kukharenkoite Ba2Ce(CO3)3F: theory against experiment

Density: experiment: 4.7 g/cm³ (kukharenkoite-(Ce)) | calculated: r2SCAN+U 4.71 g/cm³
Volume: experiment: 13.55 Å³/atom (diffraction); 13.60 Å³/atom (diffraction) | calculated: r2SCAN+U 13.53 Å³/atom